Simulation summary

USi3 (#221) / optB86b-vdW / formation energy -0.4 eV per atom; vs experimental value: formation enthalpy -31.6 kcal/mol (298 K)
K3Nb2AsSe11 (#9) / LDA / formation energy -0.7 eV per atom
FeBr2 (#164) / revTPSS / formation energy -0.4 eV per atom; vs experimental value: formation enthalpy -251 kJ/mol, or -0.867 eV/atom (298 K)
pyrite-type NiS2 / r2SCAN / formation energy -0.4 eV per atom; vs experimental value: formation enthalpy -124.9 kJ/mol (298 K)
ZnSc2S4 thiospinel / revTPSS / formation energy -1.6 eV per atom
NdB6 (#221) / B3LYP / formation energy -0.5 eV per atom; vs experimental value: formation enthalpy -327 kJ/mol (at 298 K)
delafossite CuFeO2 (#166) / BEEF-vdW / formation energy -1.0 eV per atom; vs experimental value: formation enthalpy -512.9 kJ/mol, or -1.329 eV/atom (298 K)
UO (Fm-3m) / optB86b-vdW / formation energy -2.4 eV per atom
wurtzite-stannite Cu2CdGeS4 (#31) / rVV10 / formation energy -0.4 eV per atom
bixbyite Dy2O3 / PBE / formation energy -3.6 eV per atom; vs experimental value: formation enthalpy -1864 kJ/mol (powder, 298.15 K, assessed combustion and solution calorimetry)
CdP4 (#14) / HSE06+D3 / formation energy -0.1 eV per atom
PbCl2-type ThS2 (Pnma), on the r2SCAN structure / RPA / formation energy -2.2 eV per atom; vs experimental value: formation enthalpy -626.3 kJ/mol (298 K)
YTe3 (#63) / MS2 / formation energy -1.0 eV per atom
Fe3Si (Fm-3m) / PBE0 / formation energy -0.1 eV per atom; vs experimental value: formation enthalpy -103.2 kJ/mol, or -0.2674 eV/atom (298 K, calorimetry by Sommer)
ZrI3 (#59) / revPBE (remark: it relaxed far from the starting structure) / formation energy -1.0 eV per atom; vs experimental value: ZrI3 (phase not stated): formation enthalpy -397.48 kJ/mol (298 K)
argyrodite-type Ag7AsS6 / rVV10 / formation energy -0.1 eV per atom; vs experimental value: formation enthalpy -201 kJ/mol (by electromotive force measurements)
α-As2Te3 (C2/m) / PBE0 / formation energy 0.0 eV per atom; vs experimental value: formation enthalpy -37.7 kJ/mol, or -0.0781 eV/atom (monoclinic, 298.15 K)
NaInSe2 (R-3m) / vdW-DF3-opt2 / formation energy -0.8 eV per atom
MnP-type IrSi / optB86b-vdW / formation energy -0.7 eV per atom; vs experimental value: formation enthalpy -134 kJ/mol (298 K)
Li3Al2 (#166) / optB88-vdW / formation energy -0.2 eV per atom
V2AlC MAX phase (#194) / r2SCAN / formation energy -0.6 eV per atom; vs experimental value: formation enthalpy -0.4879 eV/atom (298 K, from measured equilibrium temperature)
aragonite CaCO3 (Pnma) / PBE0 / formation energy -2.3 eV per atom; vs experimental value: formation enthalpy -1207.1 kJ/mol, or -2.5022 eV/atom (aragonite)
CrF3 (#167) / vdW-DF3-opt2 / formation energy -2.8 eV per atom; vs experimental value: formation enthalpy -277 kcal/mol (298 K)
brunogeierite (Fe2GeO4) / r2SCAN / formation energy -1.5 eV per atom